Simulation summary

HSE predicts that YScO₃ [R3̄, rhombohedral] has a calculated band gap of 6.18 eV. In the lab, YScO3 (phase not stated) shows a band gap of 5.8 eV (film, co-sputtered on Ge).
HSE predicts that AlSc₂F₉ [P3̄m1, trigonal] (-1.6% biaxial strain in the (0001) plane) has a calculated band gap of 8.98 eV.
HSE predicts that Ga₅InAs₃Sb₃ [P3m1, trigonal] (+2.4% biaxial strain in the (0001) plane) has a calculated band gap of 0.19 eV.
HSE12s gives Ag₃Ge [Pm3̄m, cubic] a calculated band gap of 0.00 eV.
HSE gives SnBaF₆ [R3̄m, rhombohedral] a calculated band gap of 7.51 eV.
GGA-PBEsol gives Mo₂ZrN₃ [P6̄m2, hexagonal] (on the lattice of ZrNb2N3) a calculated band gap of 0.00 eV.
optPBE-vdW predicts that Ga3AlP2Sb2 [Pmm2] (remark: doubtful: the gap is so narrow that the bands may be crossed or inverted) has a calculated band gap of 0.14 eV.
optB86b-vdW gives Ga₃AsSb₂ [P3m1, trigonal] (at 8 GPa) a calculated band gap of 0.00 eV.
M06-HF gives Sn3O4 [P21/c] a calculated band gap of 8.44 eV. Experimentally, Sn3O4 (P21/c) has a band gap of 2.46 eV (powder, nanostructure, UV-vis diffuse reflectance).
HSE predicts that Mo₂P₃ [P6̄m2, hexagonal] (+2.25% biaxial strain in the (0001) plane) has a calculated band gap of 0.00 eV.
r2SCANh gives zinc-blende ZnS [F-43m] (-1% uniaxial strain along [001]) a calculated band gap of 3.36 eV. In the lab, unstrained ZnS (β, F-43m) shows a band gap of 3.6 eV (0 K).
GGA-PBEsol predicts that Cr₅Ti [C2/m, monoclinic] (-2.4% biaxial strain in the (010) plane, other dimensions held) has a calculated band gap of 0.00 eV.
evGW@r2SCAN gives AlCd₃ScO₆ [R3m, rhombohedral] (at 8 GPa) a calculated band gap of 2.47 eV.
HSE predicts that ScAl3N4 [Amm2] (at 2 GPa) has a calculated band gap of 4.13 eV.
HSE predicts that AgYSe₂ [P4̄2₁m, tetragonal] has a calculated band gap of 1.87 eV.
vdW-DF-C09 predicts that CoBaSO [P2₁/m, monoclinic] (remark: doubtful: the gap is so narrow that the bands may be crossed or inverted) has a calculated band gap of 0.14 eV. When CoBaSO (Cmcm) is measured, the band gap is 1.3 eV (single crystal, 295 K, optical conductivity from reflectance).
optB86b-vdW gives WRu2Ga [P4/mmm] a calculated band gap of 0.00 eV.
HSE predicts that YKO₂ [P6₃/mmc, hexagonal] has a calculated band gap of 5.75 eV.
HSE gives Sn₂Mg₂Sr [I4/mmm, tetragonal] (+2.4% uniaxial strain along [110]) a calculated band gap of 0.00 eV.
HSE gives Pb3SSe2 [C2/m] a calculated band gap of 0.82 eV.
HSE gives Ti5Pd [P4/mmm] a calculated band gap of 0.00 eV.
rev-vdW-DF2 gives SnMgNa₂Br₆ [R3, rhombohedral] a calculated band gap of 3.04 eV.
HSE predicts that PtPdGe₂S₄Se₂ [Cm, monoclinic] has a calculated band gap of 2.02 eV.
r²SCAN gives PdYLiGe [F4̄3m, cubic] a calculated band gap of 0.54 eV.
r2SCAN+rVV10 predicts that Al₂Ni₄ZrY [P6̄m2, hexagonal] (on the lattice of ScZrNi4Al2) has a calculated band gap of 0.00 eV.
HSE gives HgCd₃S₂Se₂ [R3m, rhombohedral] (+2.25% shear strain between [0001] and [11-20]) a calculated band gap of 0.98 eV.
RS-DDH gives Zn₄MgS₃Te₂ [Imm2, orthorhombic] (+2% uniaxial strain along [100], other dimensions held) a calculated band gap of 2.17 eV.
LC-ωPBE predicts that InTl₂ScCl₆ [R3, rhombohedral] (+3% uniaxial strain along [1-100], other dimensions held) has a calculated band gap of 8.68 eV.
r²SCAN gives PtPd₂V [P4/mmm, tetragonal] (-1.6% biaxial strain in the (100) plane) a calculated band gap of 0.00 eV.
vdW-DF2 predicts that MoW₄Ta [Cmm2, orthorhombic] has a calculated band gap of 0.00 eV.
HSE predicts that GaCuPdBa [R3m, rhombohedral] (-1.5% biaxial strain in the (0001) plane) has a calculated band gap of 0.00 eV.
HSE predicts that SnBi₂Te [I4̄2d, tetragonal] has a calculated band gap of 0.00 eV.